DFT results

Crystal & Space group & Case & experimental value & Functional & Remark & Highest optical phonon frequency at Γ [cm⁻¹] \\
\hline
indium gallium selenide (InGaSe$_2$) & - & freestanding sheet, +2% uniaxial strain along the shortest lattice vector, other dimensions fixed & - & DFT-PBEsol & without LO-TO splitting & 263 \\
SnSi$_3$O$_8$ & C2 & - & - & SevenNet-0 (machine-learned potential) & without LO-TO splitting & 1144 \\
tantalum niobium arsenide (TaNbAs$_2$) & Imm2 & +1% biaxial strain parallel to (001) & - & DFT-PBEsol & without LO-TO splitting & 269 \\
InBSb2 & P-4m2 & - & - & DFT (LDA) & without LO-TO splitting & 506 \\
strontium calcium cobalt oxide (SrCaCo$_2$O$_4$) & I4/mmm & - & - & SevenNet-0 (machine-learned potential) & without LO-TO splitting & 399 \\
CoPtSi4 & R-3m & - & - & PET-OMat-S (machine-learned potential) & without LO-TO splitting & 388 \\
Cd2ZnS2Se & Imm2 & -2.4% biaxial strain in the (010) plane & - & DFT-PBE & without LO-TO splitting & 288 \\
zirconium hafnium oxide (ZrHfO$_4$) & P$\bar{4}$m2 & +2% biaxial strain parallel to (001) & - & PET-OMat-S (machine-learned potential) & without LO-TO splitting & 614 \\
magnesium zinc oxide (MgZn$_3$O$_4$) & Amm2 & [010] axis strained uniaxially by -1% & - & DFT-PBE & without LO-TO splitting & 561 \\
scandium gallium nitride (ScGaN$_2$) & R$\bar{3}$m & - & - & DFT-PBEsol & without LO-TO splitting & 637 \\
HfZn & Pm-3m & - & - & optB88-vdW & without LO-TO splitting & 157 \\
Pd2ScHg & Fm-3m & on the lattice of Pd2AuHg & - & DFT (LDA) & without LO-TO splitting & 216 \\
AuLi & P63/mmc & on the lattice of AuSn & - & DFT-PBE & without LO-TO splitting & 229 \\
ScInSe$_2$Te & - & freestanding sheet & - & r2SCAN+D3(BJ) & without LO-TO splitting & 275 \\
hafnium niobium nitride (HfNbN$_2$) & P$\bar{6}$m2 & at p = 10 GPa & - & DFT-PBEsol & without LO-TO splitting & 686 \\
cadmium metastannate & R32 & - & - & DFT-PBE & without LO-TO splitting & 601 \\
indium gallium aluminum antimonide (InGaAlSb$_3$) & P3m1 & - & - & DFT-PBEsol & without LO-TO splitting & 311 \\
manganese indium gallium carbide (Mn$_6$InGaC$_2$) & P4/mmm & - & - & MACE-MPA-0 (machine-learned potential) & without LO-TO splitting & 582 \\
Ti$_2$HfCN$_2$ & I4/mmm & - & - & DFT-PBEsol & without LO-TO splitting & 654 \\
WMoSTe$_3$ & P3m1 & [1$\bar{1}$00] axis strained uniaxially by +2% & - & rVV10 & without LO-TO splitting & 356 \\
zirconium germanate & Cmmm & - & ZrGeO4 (I41/a): highest zone-centre phonon = 802 cm⁻¹ (powder, Raman spectroscopy) & DFT-PBE & without LO-TO splitting & 756 \\
Sb2Te3 & R-3m & at 8 GPa & Sb2Te3 (rhombohedral, R-3m) at ambient pressure: highest zone-centre phonon = 165 cm⁻¹ (Raman spectroscopy) & PBE+D3 & without LO-TO splitting & 180 \\
Li$_2$ClBr & R$\bar{3}$m & [1$\bar{1}$00], [0001] shear strain component = +0.75% & - & DFT-PBE & without LO-TO splitting & 369 \\
alpha-LiFeO2-type lithium indium oxide & - & [001] axis strained uniaxially by -1% & - & DFT-PBEsol & without LO-TO splitting & 534 \\